First-principles data

Formula & Symmetry & System & Method & Calculated lowest direct bandgap [eV] & experiment \\
\hline
Ti$_2$S$_3$Se & - & nanosheet, at the lattice parameters of Hf$_2$S$_3$Se & DFT-HSE06 & 1.392 & - \\
CsScCl4 & P42/nmc & +2% biaxial strain in the (001) plane & DFT-PBE & 4.635 & - \\
CaI$_2$ (calcium iodide) & No. 58 & - & HSE06@PBE & 4.622 & - \\
CuPt-ordered InGaP2 & R3m & -3.6% biaxial strain in the (10-10) plane & HSE06@PBE & 1.186 & unstrained InGaP2 (R3m): band gap = 1.8 eV (spontaneously ordered sample, approximate value) \\
orthorhombic calcium titanate & No. 62 & - & revPBE & 2.374 & smallest direct gap = 3.5 eV (orthorhombic perovskite, Gamma-Gamma, approximate) \\
Mg$_4$As$_2$O$_9$ & No. 165 & -2.4% (0001) biaxial strain & HSE06+D3(BJ) & 5.194 & - \\
quartz (silica) & No. 154 & +2.4% (0001) biaxial strain & HSE06@PBE & 7.683 & unstrained SiO2 (P42/mnm): optical gap = 8.75 eV (single crystal, 290 K, optical absorption threshold) \\
cubic lanthanum aluminate & No. 221 & under uniaxial strain of +1.6% in the [111] direction & GW (G0W0 from PBE) & 4.882 & unstrained LaAlO3 (perovskite, R-3c): band gap = 5.6 eV \\
Mg2CdZn3O6 & R3 & +2.4% uniaxial strain along [0001], other dimensions held & HSE03 & 2.613 & - \\
ZrHf$_3$O$_8$ & No. 12 & -3% (001) biaxial strain & GW (G0W0 from PBE) & 5.605 & - \\
GeY$_3$SbS$_7$ & No. 156 & at the lattice parameters of GeBi$_3$SbS$_7$ & DFT (LDA) & 1.161 & - \\
GaB$_3$N$_3$P & No. 25 & - & revPBE+D3(BJ) & 1.543 & - \\
Zr$_3$Pb$_2$BaO$_9$ & No. 38 & under uniaxial strain of +1% in the [100] direction & DFT-PBEsol & 3.320 & - \\
Zr$_2$LaKO$_6$ & No. 25 & - & DFT (LDA) & 3.392 & - \\
PbS & - & sheet, on the lattice of PbSe & DFT-HSE06 & 2.309 & - \\
In2GaAlO6 & P-6m2 & +1.5% shear strain between [0001] and [11-20] & HSE06@PBE & 3.452 & - \\
PbZrO3 & Amm2 & +3% biaxial strain in the (100) plane, other dimensions held & HSE06@PBE & 4.090 & - \\
ZnMgO$_2$ & No. 156 & - & HSE06@PBE & 3.463 & ZnMgO2 (alloy, P63mc): band gap = 4.5 eV (film) \\
alpha-PtO2 & P-3m1 & +2.4% biaxial strain in the (0001) plane & GW (G0W0 from PBE) & 2.888 & - \\
gamma-triphosphorus pentanitride & No. 44 & -2.4% (001) biaxial strain & DFT (LDA) & 3.026 & - \\
Pb$_2$SeTe & No. 123 & P = 1.5 GPa & DFT-HSE06 & 0.444 & PbSe0.5Te0.5 (alloy, Fm-3m) at ambient pressure: band gap = 0.3 eV (300 K, optical gap) \\
GeSi$_4$ & No. 160 & under uniaxial strain of -0.75% in the [11$\bar{2}$0] direction & DFT-PBE & 1.312 & - \\
SiWO$_5$ & No. 107 & - & HSE06@PBE & 3.477 & - \\
rock-salt calcium telluride & No. 225 & - & LAK & 3.242 & - \\
ZnCdLi$_2$P$_2$ & No. 160 & under uniaxial strain of -1.5% in the [1$\bar{1}$00] direction & HSE06@PBE & 1.601 & - \\
Hf$_3$SrBa$_2$O$_9$ & No. 65 & - & DFT-r2SCAN & 4.439 & - \\
ScTaO$_4$ (scandium tantalate) & No. 30 & - & HSE06+D3(BJ) & 5.233 & - \\
Mg$_2$CaSb$_2$ & No. 164 & under uniaxial strain of -1.2% in the [1$\bar{1}$00] direction & GW (G0W0 from PBE) & 2.109 & - \\
GaIn$_3$Se$_3$S & - & nanosheet, under an in-plane biaxial strain of +1.2% & HSE06@PBE & 2.063 & - \\
BaSrTi$_2$O$_6$ (BST50) & No. 123 & under uniaxial strain of -1% in the [001] direction & PBE0 & 4.231 & BaSrTi2O6 (alloy, Pm-3m): smallest direct gap = 3.96 eV (film, optical transmittance) \\
SiCN$_2$H$_5$BrCl$_2$ & No. 25 & P = 1 GPa & HSE06@PBE & 1.671 & - \\
AlGaO$_3$ & No. 148 & -2.4% (10$\bar{1}$0) biaxial strain & DFT-PBEsol & 3.901 & AlGaO3 (alloy, R-3c): band gap = 6.45 eV (film, XPS energy-loss onset) \\